Calculated properties

[r2SCAN meta-GGA] CoPd5As [P4/mmm], neutral v_Pd (11-fold site), 28-atom simulation cell: density of states within about 0.4 eV of the Fermi energy = 0.426 states/eV per atom, net spin magnetisation per cell = 0.041 Bohr magnetons, maximum local spin moment = 2.485 Bohr magnetons
[DFT (PBEsol)] AuCuTeSe3 [P21/m], Bi_Te, 1 out of 8: substitution energy = 0.6 eV
[LAK] RuPdSi4 [R-3m], neutral N_i, 24-atom simulation cell: density of states within about 0.4 eV of the Fermi energy = 0.250 states/eV per atom
[r2SCAN meta-GGA] NiSn4(100) slab [P4/nbm], slab thickness = 9.4 Å: density of states within about 0.2 eV of the Fermi energy = 0.493 states/eV per atom
[HSE06 hybrid DFT] RhSi2 [C2/m], Au_Rh (site 2 of 2), 1 out of 12: density of states within about 0.4 eV of the Fermi energy = 0.184 states/eV per atom
[MACE-MPA-0 (machine-learned potential)] Ge3Si [R-3], neutral Ge vacancy, 64-atom cell, Si-rich: defect formation energy = 1.5 eV
[r2SCAN meta-GGA] Nb10Ge7(10-11) slab [P-31m], slab thickness = 8.4 Å: density of states within about 0.2 eV of the Fermi energy = 0.501 states/eV per atom
[DFT (PBEsol)] Rb2AgNbS4 [Fddd]: mean atomic volume = 29 Å3/atom; vs experiment: volume = 29.60 Å³/atom (diffraction)